Relaxed structures from a DFT study of P on O's site in TiO2 (P42/mnm)

They can include metastable forms and reference structures, such as a clean host or a free molecule. Learned potentials proposed many of the starting structures, and made any amorphous part.

A periodic cell (O51PTi26, charge +7), relaxed in DD-RSH-CAM with forces of up to 0.15 eV/Å left:
78
Lattice="9.1927 0 -2.9531 0 4.5963 -8.8593 4.5963 9.1927 0" pbc="T T T"
Ti 9.008 4.574 -11.636
O 10.135 8.255 -10.36
O 8.323 5.481 -10.253
Ti 6.913 6.91 -10.272
O 8.352 10.053 -10.309
O 10.116 12.943 -10.3
Ti 11.473 11.389 -10.247
O 1.51 6.075 -8.995
O 5.967 6.035 -8.851
Ti 4.798 9.448 -8.871
O 5.99 10.75 -8.894
O 10.603 5.99 -8.765
O 7.808 7.78 -8.83
Ti 9.191 9.11 -8.82
O 10.592 10.595 -8.831
O 12.431 12.338 -8.799
O 7.888 12.351 -8.803
Ti 9.198 4.439 -8.711
Ti 4.728 4.561 -8.741
O 3.685 5.502 -7.377
O 8.215 5.475 -7.407
Ti 6.834 6.935 -7.369
O 5.456 8.357 -7.449
O 3.681 10.048 -7.41
O 8.307 10.053 -7.386
O 12.861 10.077 -7.374
Ti 6.946 11.63 -7.356
O 5.501 3.737 -7.313
O 0.931 3.767 -7.333
Ti 11.547 7.019 -7.323
O 10.119 8.309 -7.346
Ti 11.383 11.472 -7.328
Ti 2.199 6.759 -7.168
Ti 9.139 9.222 -5.954
Ti 4.663 9.25 -5.953
O 7.746 3.139 -5.875
O 3.216 3.172 -5.867
O 5.947 6.079 -5.88
O 10.584 6.075 -5.863
O 3.183 7.729 -5.912
O 7.768 7.791 -5.899
O 5.991 10.628 -5.9
O 10.578 10.583 -5.868
Ti 4.555 4.723 -5.832
Ti 8.706 4.681 -5.824
Ti 2.453 2.163 -4.467
O 5.603 3.781 -4.474
O 10.044 3.905 -4.505
Ti 6.908 2.2 -4.369
Ti 6.853 7.037 -4.414
O 10.123 8.325 -4.396
O 5.468 8.376 -4.404
O 8.292 10.021 -4.406
O 12.874 10.03 -4.373
O 3.663 5.433 -4.282
O 8.158 5.508 -4.324
Ti 11.412 6.995 -4.307
O 1.008 3.812 -4.195
O 3.411 3.151 -3.136
Ti 4.977 4.582 -2.987
Ti 4.405 9.225 -3.034
O 5.972 1.43 -2.899
O 7.807 3.159 -2.929
Ti 9.21 4.511 -2.917
O 10.584 6.049 -2.914
O 6.004 6.123 -2.854
O 12.455 7.742 -2.921
O 3.25 7.776 -2.876
O 7.856 7.794 -2.948
Ti 9.329 9.137 -2.945
O 1.46 1.377 -2.759
Ti 2.21 4.38 -2.657
O 3.507 5.248 -1.505
Ti 7.167 6.854 -1.488
P 2.001 0.832 -1.431
O 3.519 0.776 -1.44
O 5.555 3.763 -1.401
O 5.844 8.645 -1.388

A periodic cell (O51PTi26, charge +1), relaxed in DD-RSH-CAM:
78
Lattice="9.1927 0 -2.9531 0 4.5963 -8.8593 4.5963 9.1927 0" pbc="T T T"
Ti 6.908 6.983 -10.379
O 10.092 8.238 -10.365
O 8.3 5.505 -10.326
O 8.315 10.108 -10.314
Ti 11.446 11.387 -10.29
O 10.052 12.848 -10.294
Ti 4.8 4.707 -8.854
P 1.875 5.197 -8.866
O 6.08 6.013 -8.858
O 7.804 7.798 -8.86
Ti 4.652 9.24 -8.86
O 6.066 10.636 -8.865
O 12.322 12.357 -8.854
O 7.425 13.042 -8.863
Ti 9.278 4.64 -8.83
O 10.614 5.983 -8.826
O 3.188 7.834 -8.849
Ti 9.117 9.239 -8.824
O 10.613 10.534 -8.847
O 5.46 3.67 -7.422
O 8.315 5.476 -7.359
Ti 6.968 6.905 -7.37
O 5.506 8.298 -7.392
O 10.071 8.292 -7.371
O 3.722 10.055 -7.372
O 8.313 10.129 -7.407
O 12.911 10.07 -7.395
Ti 11.564 11.485 -7.41
O 3.899 5.616 -7.31
Ti 11.458 6.906 -7.337
Ti 2.374 7.033 -7.313
Ti 6.744 11.497 -7.271
O 5.337 12.744 -7.278
Ti 4.553 4.587 -5.951
O 3.161 3.214 -5.949
O 7.791 3.176 -5.921
Ti 9.173 4.524 -5.9
O 10.602 5.943 -5.901
O 6.079 6.004 -5.894
O 7.806 7.799 -5.914
Ti 4.608 9.127 -5.896
Ti 9.271 9.232 -5.896
O 6.025 10.563 -5.895
O 10.6 10.593 -5.896
O 3.241 7.777 -5.81
Ti 11.428 6.845 -4.465
Ti 6.953 6.884 -4.51
Ti 2.322 2.247 -4.388
Ti 6.82 2.326 -4.433
O 10.097 3.633 -4.406
O 0.885 3.678 -4.424
O 5.515 3.701 -4.434
O 3.73 5.481 -4.427
O 8.331 5.474 -4.432
O 5.511 8.29 -4.43
O 10.086 8.277 -4.442
O 8.325 10.078 -4.431
O 12.905 10.09 -4.443
O 3.249 3.197 -3.05
O 1.436 1.387 -2.993
O 6.082 1.38 -2.969
O 7.781 3.209 -2.954
Ti 4.584 4.627 -2.997
O 6.032 5.975 -2.986
Ti 4.642 9.207 -2.965
Ti 9.203 4.602 -2.928
O 10.57 5.943 -2.944
O 12.306 7.649 -2.944
O 3.134 7.765 -2.941
O 7.775 7.804 -2.925
Ti 13.402 9.123 -2.945
Ti 9.168 9.172 -2.924
O 3.903 1.023 -1.555
Ti 6.753 6.895 -1.603
O 5.346 8.136 -1.585
Ti 2.437 2.436 -1.509
O 5.503 3.703 -1.469
O 3.727 5.462 -1.491
